First-principles data

Pb3Se2Te in C2/m, Immm ordering / GFN1-xTB (tight binding) / cell volume per atom: 27 A^3/atom
corundum-type Ta2Mg4O9, biaxial ε∥ = +1.5%, (11-20) plane / DFT (r2SCAN) / cell volume per atom: 11 A^3/atom; vs lab value: unstrained Ta2Mg4O9 (P-3c1): volume = 10.82 Å³/atom (diffraction)
SnAu2Sc2 in P4/mbm / PET-OMat-S (machine-learned potential) / cell volume per atom: 21 A^3/atom
aluminum monophosphide (AlP) in R-3m, P = 12 GPa / DFT (LDA) / cell volume per atom: 18 A^3/atom
ordered Hf0.5Zr0.5I4 in P2 / SevenNet-0+D3(BJ) (machine-learned potential) / cell volume per atom: 38 A^3/atom
ZrCu in Cm / MACE-MPA-0 (machine-learned potential) / cell volume per atom: 18 A^3/atom
antimony sesquioxide (Sb2O3) in P-3m1 / DFT-PBEsol / cell volume per atom: 14 A^3/atom; vs lab value: Sb2O3 (Fd-3m): volume = 17.34 Å³/atom (diffraction)
Zr3CN in R3c, biaxial ε∥ = -1%, (10-10) plane / DFT (LDA) / cell volume per atom: 14 A^3/atom
ordered Ta0.5Nb1.5CN in Pmm2, biaxial ε∥ = +1.5%, (001) plane / DFT-PBEsol / cell volume per atom: 11 A^3/atom
Ti6HfC7 in R-3m, biaxial ε∥ = -3%, (0001) plane / PET-OMat-S (machine-learned potential) / cell volume per atom: 10 A^3/atom
rutile germanium(IV) oxide in P42/mnm, biaxial ε∥ = -3%, (001) plane / DFT-PBE / cell volume per atom: 9 A^3/atom; vs lab value: unstrained GeO2 (P42/mnm): volume = 9.22 Å³/atom (diffraction)
Sr3NAs in Pnma / PET-OMat-S (machine-learned potential) / cell volume per atom: 27 A^3/atom
Ti3Si3N8 in P-6 / DFT-PBEsol / cell volume per atom: 12 A^3/atom
Sr3HfTi2O9 in P4/mmm, +1.6% biaxial strain in the (110) plane / DFT-PBEsol / cell volume per atom: 13 A^3/atom
AlNi2W in Fm-3m, P = 8 GPa / DFT-PBE / cell volume per atom: 12 A^3/atom
MoCrS6 in P4/mmm, P = 4 GPa / PET-OMat-S (machine-learned potential) / cell volume per atom: 23 A^3/atom